First-principles data

crystal & symmetry & system & theory & calculated band gap [eV] & lab value \\
\hline
rhombohedral ordered Zr0.5Ti0.5C & #166 & - & LDA & 0.00 & - \\
AgCu5 & Cmmm & (100) surface, 10.9 Å film & BEEF-vdW & 0.00 & - \\
trigonal ordered In0.5Al0.5P0.5Sb0.5 & #156 & (11-20) surface, film thickness 4.2 Å & mBEEF & 1.94 & - \\
tetragonal EuFCl & #129 & (100) surface, film thickness 4.0 Å & HSE06 & 2.78 & - \\
tetragonal ordered Ga0.2Al0.8As0.6Sb0.4 & #119 & (100) surface, film thickness 4.2 Å & PBEsol & 1.24 & - \\
tetragonal NbVFe2 & #123 & (110) surface, film thickness 7.9 Å & PBEsol+DMFT & 0.00 & - \\
Cs2MgCrH6 & P-3m1 & - & HSE06 & 2.05 & - \\
monoclinic ordered Hf0.5Zr0.25Ti0.25Se2 & #3 & two-dimensional crystal, layer count 2 & r2SCAN+D3(BJ) & 0.47 & - \\
orthorhombic TaNb5Mo6 & #71 & (001) surface, film thickness 13.5 Å & HSE06 & 0.00 & - \\
orthorhombic BaRu2Ge2 & #70 & (100) surface, film thickness 11.0 Å & HSE06 & 0.00 & - \\
CuIn2Sn2 & C2/c & (110) surface, 11.2 Å film & vdW-DF3-opt2 & 0.00 & - \\
monoclinic Pd5S2 & #15 & (001) surface, film thickness 13.4 Å & HSE06 & 0.00 & - \\
tetragonal Pd2AgCu3 & #123 & - & HSE06 & 0.00 & - \\
CoAlCl6 & C2 & sheet, 3 layers & HISS & 4.21 & - \\
tetragonal Fe4Pd5 & #139 & (100) surface, film thickness 8.0 Å & HSE06 & 0.00 & - \\
tetragonal Li2PbGeSe4 & #121 & (100) surface, film thickness 10.3 Å & r2SCAN & 1.87 & - \\
Al & - & (10-11) slab, ca. 11 Å thick, outermost aluminum exchanged for copper & optB86b-vdW & 0.00 & - \\
tetragonal PuIn & #123 & (110) surface, film thickness 13.2 Å & LDA & 0.00 & - \\
orthorhombic Rb3Na6SbAs2O12 & #23 & - & HLE17 & 3.94 & - \\
hexagonal BN & #187 & - & HSE06 & 5.67 & optical gap 6.04 eV (deep-UV cryogenic micro-photoluminescence of the exciton) \\
orthorhombic PtAu4Ag & #36 & (010) surface, film thickness 14.8 Å & HISS & 0.00 & - \\
rhombohedral TiCuAl2 & #166 & (11-20) surface, film thickness 5.6 Å & HISS & 0.00 & - \\
L21 Zr2TiAl & - & (110) surface, film thickness 9.5 Å & r2SCAN & 0.00 & - \\
tetragonal CaAu5Al & #119 & - & HSE06 & 0.00 & - \\